First-principles data

When ZrSeTe (P-6m2, no. 187) (+2% uniaxial deformation along [11-20]) is calculated with PBE+D3(BJ), the lattice parameter a is 3.715 angstrom, the cell length c is 13.19 angstrom, the mass density is 6.157 g/cc, the ⟨dNN⟩ is 2.794 angstrom, the d_min(Se–first shell) is 2.714 angstrom and the distance from Se to its farthest first-shell neighbor is 2.735 angstrom.

We ran PBE+D3(BJ) on CdIn2SnO4 (P-3m1, no. 164) and found that its lattice parameter a is 3.280 angstrom, its cell length c is 14.76 angstrom, its mass density is 6.334 g/cc and its ⟨dNN⟩ is 2.104 angstrom.

When Sn5HfCr4O15 (Cm, no. 8) is calculated with PBE+U, the lattice parameter a is 10.14 angstrom, the lattice parameter b is 5.590 angstrom, the cell length c is 11.80 angstrom and the lattice parameter β (conventional cell) is 102.1 degrees.

When a sheet of As4Se4BrClI2 is calculated with GGA-PBEsol, the lattice parameter a is 3.818 angstrom, the lattice parameter b is 9.823 angstrom, the ⟨dNN⟩ is 2.558 angstrom, the geometric thickness (center to center of the outermost atoms) is 6.963 angstrom, the d_min(Se–first shell) is 2.420 angstrom and the distance from Se to its farthest first-shell neighbor is 2.649 angstrom.

We ran GGA-PBEsol on ordered MnP0.5As0.5 (Pmn2_1, no. 31) ((001) in-plane biaxial strain of -1.5%) and found that its lattice parameter a is 3.182 angstrom, its lattice parameter b is 5.220 angstrom, its cell length c is 5.943 angstrom, its mass density is 7.258 g/cc, its ⟨dNN⟩ is 2.275 angstrom and its d_min(As–first shell) is 2.324 angstrom.

When trigonal tellurium (P3_221, no. 154) (P = 1 GPa) is calculated with PBE+D3(BJ), the lattice parameter a is 4.253 angstrom, the cell length c is 5.958 angstrom and the mass density is 6.812 g/cc. Measurements on Te (hexagonal-rhombohedral, metallic, P3121) at ambient pressure find a density of 6.24 g/cm³. Measurements on Te (trigonal (A8), P3121) at ambient pressure find a = 4.457, c = 5.927 Å.

When InGa3Al2N6 (Cm, no. 8) ((001) in-plane biaxial strain of +0.75%) is calculated with GGA-PBE, the lattice parameter a is 17.02 angstrom, the lattice parameter b is 3.260 angstrom, the cell length c is 5.262 angstrom, the mass density is 5.255 g/cc, the ⟨dNN⟩ is 1.946 angstrom and the d_min(In–first shell) is 2.116 angstrom.

We ran GGA-PBEsol on In4PAs3 (R3m) (+1.5% biaxial strain in the (0001) plane) and found that its lattice parameter a is 4.334 angstrom, its cell length c is 41.44 angstrom, its mass density is 5.285 g/cc, its ⟨dNN⟩ is 2.615 angstrom, its d_min(In–first shell) is 2.555 angstrom and its distance from In to its farthest first-shell neighbor is 2.647 angstrom.

We ran GGA-PBE on ordered PtNiGe0.25Si1.75 (Pm, no. 6) ((001) in-plane biaxial strain of -2.4%) and found that its lattice parameter a is 7.797 angstrom, its lattice parameter b is 3.432 angstrom, its cell length c is 8.171 angstrom, its mass density is 9.791 g/cc, its ⟨dNN⟩ is 2.346 angstrom and its d_min(Ge–first shell) is 2.383 angstrom.

We ran GGA-PBE on CsCl-type cobalt monosilicide and found that its lattice parameter a is 2.785 angstrom, its mass density is 6.691 g/cc and its ⟨dNN⟩ is 2.412 angstrom. In the lab, CoSi (B20, P213) shows a density of 6.5 g/cm³.

We ran GGA-PBEsol on EuAgBi (P63/mmc) (+3% biaxial strain in the (0001) plane) and found that its lattice parameter a is 5.007 angstrom, its cell length c is 7.443 angstrom, its mass density is 9.634 g/cc, its ⟨dNN⟩ is 3.073 angstrom, its d_min(Bi–first shell) is 2.891 angstrom and its distance from Bi to its farthest first-shell neighbor is 2.891 angstrom. When unstrained EuAgBi (P63/mmc) is measured, a = 4.877, c = 8.139 Å (diffraction).

When hcp cadmium metal (P = 1.5 GPa) is calculated with GGA-PBEsol, the lattice parameter a is 2.924 angstrom, the cell length c is 5.577 angstrom, the mass density is 9.038 g/cc, the ⟨dNN⟩ is 2.924 angstrom, the d_min(Cd–first shell) is 2.924 angstrom and the distance from Cd to its farthest first-shell neighbor is 3.260 angstrom. Measurements on Cd (hexagonal, P63/mmc) at ambient pressure find a = 2.97, c = 5.61 Å and a density of 8.65 g/cm³ (298 K).

We ran GGA-PBE on CdSnSi2O7 (C2, no. 5) ((001) in-plane biaxial strain of -0.75%) and found that its lattice parameter a is 6.804 angstrom, its lattice parameter b is 8.575 angstrom, its cell length c is 4.747 angstrom, its mass density is 4.901 g/cc, its ⟨dNN⟩ is 1.731 angstrom and its d_min(Sn–first shell) is 2.060 angstrom.

When orthorhombic palladium monosilicide ((001) in-plane biaxial strain of -0.75%) is calculated with GGA-PBE, the lattice parameter a is 5.574 angstrom, the lattice parameter b is 3.447 angstrom, the cell length c is 6.220 angstrom, the mass density is 7.476 g/cc, the ⟨dNN⟩ is 2.451 angstrom and the d_min(Pd–first shell) is 2.451 angstrom. In experiments on PdSi (Pnma), a = 5.617, b = 3.391, c = 6.153 Å (diffraction, on the paper's own axes). In experiments on unstrained PdSi (MnP type, Pnma), the density is 7.76 g/cm³.

We ran r²SCAN on Ruddlesden-Popper Sr2SnO4 (I4/mmm) (-1% biaxial strain in the (001) plane) and found that its lattice parameter a is 4.022 angstrom, its cell length c is 12.74 angstrom, its mass density is 5.768 g/cc, its ⟨dNN⟩ is 2.147 angstrom, its d_min(O–first shell) is 2.011 angstrom and its distance from O to its farthest first-shell neighbor is 2.078 angstrom. In experiments on unstrained Sr2SnO4 (I4/mmm), a = 4.053, c = 12.6 Å (powder XRD).

When a freestanding sheet of ZrSnSe4 is calculated with GGA-PBE, the lattice parameter a is 3.793 angstrom, the lattice parameter b is 6.776 angstrom, the ⟨dNN⟩ is 2.714 angstrom, the geometric thickness (center to center of the outermost atoms) is 3.201 angstrom, the d_min(Sn–first shell) is 2.725 angstrom and the distance from Sn to its farthest first-shell neighbor is 2.815 angstrom.